Benchmark for Ca3Ga2Ge3O12 (Ia-3d)

Young's modulus: calculated: DFT-r2SCAN 206 GPa; DFT-PBEsol 191 GPa | experiment: 186 GPa (garnet, single crystal, average from measured elastic constants, Brillouin scattering)
Volume: calculated: r²SCANh 11.41 Å³/atom; DFT-r2SCAN 11.5 Å³/atom; DFT-PBEsol 11.49 Å³/atom | experiment: 11.51 Å³/atom (300 K, diffraction)
Poisson's ratio: calculated: DFT-r2SCAN 0.27 | experiment: 0.31 (garnet, single crystal, average from measured elastic constants, Brillouin scattering)